- trigonal Mg2SCl2 (P-3m1): r²SCAN bulk modulus 23 GPa
- trigonal TiVGaN (P-3m1): r²SCAN modulus of elasticity in shear 122 GPa, Young's modulus E 299 GPa
- orthorhombic Y3Cu5 (Cmcm): r²SCAN bulk modulus 77 GPa
- Ag2BeGeO4 (I-4): Boltzmann equation in r²SCAN isotropic average of the lattice thermal conductivity tensor at 300 K (Boltzmann transport, r2SCAN meta-GGA) 1.71 W m⁻¹ K⁻¹, smallest eigenvalue of the κL tensor at 300 K (r2SCAN-BTE) 1.25 W m⁻¹ K⁻¹, ratio of maximum to minimum directional lattice thermal conductivity at 300 K from the Boltzmann transport equation with the r2SCAN functional 1.55, average phonon linewidth-to-frequency ratio at 300 K from the Boltzmann transport equation with r2SCAN 4.20 %, Wigner coherence term as a fraction of the total lattice thermal conductivity at 300 K (r2SCAN, Boltzmann transport) 15.95 %
- rhombohedral Sb8Se3 (R-3m): HSE06 theoretical electronic band gap 0.00 eV
- ScAl2B6 (P6/mmm): r²SCAN modulus of elasticity in shear 149 GPa, Young's modulus E 358 GPa
- ZrSi2O6 (C2/c): MPB, on r²SCAN with the gap of HSE06 short-wavelength limit of anomalous group-velocity dispersion in a waveguide 631 nm
- orthorhombic In2Te2S (Imm2): r²SCAN+rVV10 cell volume per atom 32.7 A^3/atom
- tetragonal LaSnO (P4/nmm): r²SCAN+rVV10 crystal density 6.27 g/cm³, formation energy with respect to competing phases 51 meV/atom, cohesive energy of the solid 5.86 eV atom⁻¹, electronic DOS g(EF) 0.21 per eV per atom
- tetragonal CdAs2 (I4122): r²SCAN cell volume per atom 25.4 A^3/atom
- cubic Zr3SiO8 (P-43m): r²SCAN κ_lat along the a axis at 300 K from the phonon Boltzmann equation in r2SCAN 7.43 W m⁻¹ K⁻¹, b-axis lattice thermal conductivity at 300 K from the Boltzmann transport equation with r2SCAN 7.43 W m⁻¹ K⁻¹, c-axis phonon thermal conductivity κph at T = 300 K (Boltzmann transport equation, r²SCAN meta-GGA) 7.43 W m⁻¹ K⁻¹, phonon mean free path at 50% cumulative lattice thermal conductivity at 300 K (BTE, r2SCAN) 29.4 nm, isotope-pure κph at T = 300 K, averaged over directions (BTE, r2SCAN) 7.50 W m⁻¹ K⁻¹, 4ph scattering rate Γ_4ph normalised by the total rate for heat-carrying modes at 300 K (BTE with r2SCAN force constants) 6.1 %
- tetragonal Y5Ir4Si10 (P4/mbm): r²SCAN cell volume per atom 17.8 A^3/atom
- monoclinic Ba6SnO2 (C2/m): r²SCAN+rVV10 E_form -1.45 eV atom⁻¹
- tetragonal LaAgOS (P4/nmm): HSE06 theoretical electronic band gap 2.36 eV
- chalcopyrite BeSiSb2 (I-42d): AMSET without the carriers' screening of phonons (r²SCAN's bands fitted to HSE06's, with spin-orbit coupling) n-type carrier mobility at 900 K computed with AMSET 371 cm²/Vs, AMSET-calculated power factor (PF) at 900 K, maximised over electron concentration 79.9 μW/(cm K²), AMSET-predicted Seebeck coefficient α at 900 K for 10¹⁹ cm⁻³ electron doping -394 μV/K, maximum n-type thermoelectric figure of merit at 900 K for an assumed κL 2.54, AMSET-calculated n-type mobility at 900 K along the axis with the second-highest mobility 408 cm²/Vs, intrinsic electron–polar-phonon scattering rate at 900 K 8.4 per ps
- cubic K2TcBr6 (Fm-3m): r²SCAN TD-DFT optical penetration depth δp at λ = 30.4 nm 49.8 nm, TD-DFT optical penetration depth δp at λ = 58.4 nm 13.6 nm, reflectivity at 30.4 nm (TDDFT) 0.45 %, reflectivity at 58.4 nm (TDDFT) 5.4 %, absorption length ratio L_abs(30.4 nm)/L_abs(58.4 nm) 3.7
- tetragonal KAg2PS4 (I-42m): r²SCAN+rVV10 bulk modulus 45 GPa
- tetragonal CuGa2AsTe2 (I-4m2): HSE06 theoretical min. direct gap 0.86 eV, crystal density 5.68 g/cm³, formation energy with respect to competing phases 18 meV/atom
- rhombohedral Mn12Ge5 (R32): r²SCAN, for the best-conducting or the mean polarisation (remark: above a zero of ε1 at 4.60 eV that is too damped to count) energy ħω_pl of the lowest plasma resonance (highest-conductivity or mean polarisation) 17.41 eV
- orthorhombic CrSbO4 (Cmmm), temperature: 300: HSE06 (remark: without scattering by spins) κL along the highest-κL direction (BTE, HSE06, 300 K) 79.72 W m⁻¹ K⁻¹, average lattice thermal conductivity without isotope scattering at 300 K from the Boltzmann transport equation using HSE06 55.71 W m⁻¹ K⁻¹, aa component of the lattice thermal conductivity tensor at 300 K (phonon Boltzmann equation, DFT-HSE06) 49.16 W m⁻¹ K⁻¹, lattice thermal conductivity along the b axis at 300 K from the Boltzmann transport equation with HSE06 35.78 W m⁻¹ K⁻¹, HSE06 lattice thermal conductivity κ_lat in the c direction at 300 K from the phonon Boltzmann equation 79.72 W m⁻¹ K⁻¹
- trigonal SrCd2Sb2 (P-3m1): r²SCAN+rVV10 cell volume per atom 30.2 A^3/atom; vs lab value: volume 30.04 Å³/atom (diffraction)
- orthorhombic SrAg2Ga (Pnma): r²SCAN current spin polarisation (positive for majority spin) 0.00 %, ħω_p (minimum over directions) 1.76 eV, ωp (maximum over directions) 3.45 eV, resistivity–MFP product 34.4 10⁻¹⁶ Ω m², resistivity times electron mean free path along the axis where the product is smallest 21.5 10⁻¹⁶ Ω m², resistivity–mean free path product along the least favorable axis 61.7 10⁻¹⁶ Ω m²
- orthorhombic Zn2InSbN4 (Pmn21), temperature: 300, mass of: Zn, mass: 24.3: Boltzmann equation in the hybrid HSE06, with Zn's mass set to 24.3 off-diagonal share of the phonon thermal conductivity at 300 K in an HSE06 BTE calculation with the mass of one atomic species changed 0.30 %, proportion of heat-carrying phonon scattering due to 4-phonon interactions at 300 K (Peierls-Boltzmann equation, HSE06 hybrid functional, one element assigned a different mass) 4.3 %, κL-weighted median phonon MFP at 300 K (HSE06 BTE, one element's atomic mass modified) 334.1 nm, κ_lat(300 K) along the a axis from the BTE with HSE06 force constants and mass substitution on one element 55.99 W m⁻¹ K⁻¹, b-axis lattice thermal conductivity κ_lat at 300 K with mass substitution on one element (HSE06, phonon BTE) 36.97 W m⁻¹ K⁻¹, lattice thermal conductivity along the c axis at 300 K (BTE, HSE06) with the atomic mass of one element altered 43.92 W m⁻¹ K⁻¹
- RhAs2 (P-1): r²SCAN+D4 net magnetic moment μ 0.00 Bohr magnetons per atom
- orthorhombic Cu2ZnSiSe4 (Pmn21): r²SCAN+rVV10 modulus of elasticity in shear 31 GPa, Young's modulus E 82 GPa
- orthorhombic Cs4As3 (Cmcm): r²SCAN+rVV10 modulus of elasticity in shear 7 GPa, Young's modulus E 19 GPa
- orthorhombic LuMnO3 (Pnma): r²SCAN+U cell volume per atom 11.0 A^3/atom; vs lab value: LuMnO3 (P63cm): volume 11.98 Å³/atom (diffraction)
- CsScMo2O8 (P-3m1): r²SCAN, harmonic lowest Γ-point optical phonon frequency (r2SCAN, negative if imaginary) 17 cm⁻¹, r2SCAN maximum zone-center phonon frequency without the nonanalytic correction 986 cm⁻¹, r2SCAN minimum phonon frequency ω_min over cell-doubling modes (< 0 if imaginary) 18 cm⁻¹, max. imag. phonon freq. (r2SCAN, listed as negative, 0 if none) 0 cm⁻¹, upper limit of the r2SCAN phonon spectrum 990 cm⁻¹, mean phonon wavenumber at the r²SCAN level 355 cm⁻¹
- rhombohedral InGeO2 (R-3m): r²SCAN modulus of elasticity in shear 52 GPa, Young's modulus E 137 GPa
- monoclinic Li2NiO2F (C2/m): r²SCAN+U theoretical electronic band gap 0.74 eV
- trigonal CeTh2S3 (P-3m1): r²SCAN E_form -2.14 eV atom⁻¹
- hexagonal LaAu2Zn3 (11-21) surface (P6/mmm): r²SCAN WF 3.70 eV